PBEsol run on Ga4SbAs2P in P-42m finished: unit cell dimension a = 5.722 Å, unit-cell edge length c = 5.714 Å, volumetric mass density = 5.160 g/cm^3, mean nearest-neighbour distance = 2.440 Å
PBE+U run on Ag2Mn2Si2O7 in Ama2 finished: unit cell dimension a = 14.02 Å, length of lattice vector b = 9.931 Å, unit-cell edge length c = 5.240 Å
PBE run on Ga3AsSb2 in Imm2, uniaxially strained by -0.8% along [100] finished: unit cell dimension a = 4.257 Å, length of lattice vector b = 12.86 Å, unit-cell edge length c = 6.068 Å, volumetric mass density = 5.276 g/cm^3, mean nearest-neighbour distance = 2.558 Å, shortest Ga–X distance (X in the first shell) = 2.495 Å
PBE run on AlGaIn2P2As2 in Pm, Pm ordered phase, 62% dissimilar pairs finished: unit cell dimension a = 6.776 Å, length of lattice vector b = 4.109 Å, unit-cell edge length c = 7.154 Å, volumetric mass density = 4.487 g/cm^3, mean nearest-neighbour distance = 2.466 Å
PBEsol run on MoW3GeSi7 in Imm2 finished: unit cell dimension a = 4.551 Å, length of lattice vector b = 9.104 Å, unit-cell edge length c = 7.867 Å, volumetric mass density = 9.341 g/cm^3, mean nearest-neighbour distance = 2.588 Å
PBE+U run on Ga2Mn2Bi2O9 in Pbam finished: unit cell dimension a = 8.089 Å, length of lattice vector b = 8.846 Å, unit-cell edge length c = 5.928 Å
PBE run on ordered W0.5Mo0.5O3 in Pmma finished: unit cell dimension a = 7.539 Å, length of lattice vector b = 7.538 Å, unit-cell edge length c = 4.067 Å, volumetric mass density = 5.399 g/cm^3, mean nearest-neighbour distance = 1.822 Å
rev-vdW-DF2 run on IF3 in Cmc2_1 finished: unit cell dimension a = 5.309 Å, length of lattice vector b = 7.799 Å, unit-cell edge length c = 6.838 Å, volumetric mass density = 4.314 g/cm^3, mean nearest-neighbour distance = 2.016 Å, shortest F–X distance (X in the first shell) = 1.945 Å
PBE run on θ-Al2Cu in I4/mcm finished: unit cell dimension a = 6.046 Å, unit-cell edge length c = 4.881 Å, volumetric mass density = 4.375 g/cm^3, mean nearest-neighbour distance = 2.535 Å, d_min(Cu–any atom) = 2.440 Å [measured: a = 6.063, c = 4.872 Å (CuAl2 type (tI12)), density = 4.27 g/cm³ (θ)]
PBE+D3(BJ) run on SnVSe2S2 in P3m1, uniaxially strained by -1.5% along [1-100] finished: unit cell dimension a = 3.520 Å, unit-cell edge length c = 11.61 Å, volumetric mass density = 5.171 g/cm^3, mean nearest-neighbour distance = 2.506 Å, shortest V–X distance (X in the first shell) = 2.381 Å, largest V–ligand distance in the first coordination shell = 2.566 Å
PBE run on TaNbV2O10 in Amm2, +1% biaxial strain in the (001) plane finished: unit cell dimension a = 7.033 Å, length of lattice vector b = 7.060 Å, unit-cell edge length c = 9.083 Å, volumetric mass density = 3.945 g/cm^3, mean nearest-neighbour distance = 1.778 Å, shortest O–X distance (X in the first shell) = 1.711 Å
PBEsol run on SnBeAs2 in R3m finished: unit cell dimension a = 3.956 Å, unit-cell edge length c = 19.52 Å, volumetric mass density = 5.227 g/cm^3, mean nearest-neighbour distance = 2.378 Å
PBE run on Ti6BSi2 in P-62m finished: unit cell dimension a = 6.789 Å, unit-cell edge length c = 3.316 Å, volumetric mass density = 4.444 g/cm^3, mean nearest-neighbour distance = 2.503 Å [measured: a = 6.801, c = 3.338 Å (diffraction)]
PBE run on TiSiO4 in Cmmm, biaxial ε_∥ = +1.6%, (001) plane finished: unit cell dimension a = 6.396 Å, length of lattice vector b = 6.462 Å, unit-cell edge length c = 2.782 Å, volumetric mass density = 4.042 g/cm^3, mean nearest-neighbour distance = 1.851 Å, shortest Ti–X distance (X in the first shell) = 1.926 Å
PBEsol run on YNaSi2O6 in P4/mmm, at 4 gigapascals finished: unit cell dimension a = 3.529 Å, unit-cell edge length c = 7.142 Å, volumetric mass density = 4.929 g/cm^3, mean nearest-neighbour distance = 1.900 Å, mean bond length between the Si site and its 6 nearest neighbours = 1.778 Å
PBE+U run on Mn2LaF8 in I-42m finished: unit cell dimension a = 5.079 Å, unit-cell edge length c = 11.91 Å
PBEsol run on SnGaCu6 in Pmm2 finished: unit cell dimension a = 4.240 Å, length of lattice vector b = 5.339 Å, unit-cell edge length c = 4.577 Å, volumetric mass density = 9.129 g/cm^3, mean nearest-neighbour distance = 2.566 Å, shortest Sn–X distance (X in the first shell) = 2.662 Å
PBE+U run on Ti3FeKO8 in Cm finished: unit cell dimension a = 14.37 Å, length of lattice vector b = 3.009 Å, unit-cell edge length c = 10.19 Å, interaxial angle β in the conventional cell = 134.5 degrees
PBEsol run on SmBCO (Cu3SmBa2O7), biaxial ε_∥ = +1.2%, (001) plane finished: unit cell dimension a = 3.849 Å, length of lattice vector b = 3.922 Å, unit-cell edge length c = 11.41 Å, volumetric mass density = 7.013 g/cm^3, mean nearest-neighbour distance = 2.089 Å, shortest Ba–X distance (X in the first shell) = 2.755 Å [measured: Cu3SmBa2O7 (Pmmm): a = 3.85, b = 3.906, c = 11.734 Å (diffraction, on the paper's own axes)]
PBEsol run on Ti2WHf2C5 in R3m finished: unit cell dimension a = 3.132 Å, unit-cell edge length c = 38.37 Å, volumetric mass density = 10.65 g/cm^3, mean nearest-neighbour distance = 2.195 Å, shortest W–X distance (X in the first shell) = 2.178 Å, largest W–ligand distance in the first coordination shell = 2.187 Å
PBEsol run on Nb2S5 in I4/mmm, at 4 gigapascals finished: unit cell dimension a = 6.449 Å, unit-cell edge length c = 10.38 Å, volumetric mass density = 2.663 g/cm^3, mean nearest-neighbour distance = 2.267 Å, d_min(Nb–any atom) = 2.207 Å
PBEsol run on NbP in P-6m2 finished: unit cell dimension a = 3.291 Å, unit-cell edge length c = 3.320 Å, volumetric mass density = 6.605 g/cm^3, mean nearest-neighbour distance = 2.523 Å, shortest P–X distance (X in the first shell) = 2.523 Å, largest P–ligand distance in the first coordination shell = 2.523 Å [measured: NbP (tetragonal, I41md): density = 6.5 g/cm³ (298 K)]
PBE run on ordered Mg0.5Zn0.5Se in P6_3mc, biaxial ε_∥ = +2.4%, (0001) plane finished: unit cell dimension a = 4.247 Å, unit-cell edge length c = 13.32 Å, volumetric mass density = 3.951 g/cm^3, mean nearest-neighbour distance = 2.531 Å, shortest Zn–X distance (X in the first shell) = 2.488 Å, largest Zn–ligand distance in the first coordination shell = 2.565 Å
PBE+D3(BJ) run on Ga6In2Se5S3 in P3m1, uniaxially strained by +1.6% along [11-20] finished: unit cell dimension a = 3.771 Å, unit-cell edge length c = 31.76 Å, volumetric mass density = 4.788 g/cm^3, mean nearest-neighbour distance = 2.470 Å, shortest S–X distance (X in the first shell) = 2.393 Å, largest S–ligand distance in the first coordination shell = 2.515 Å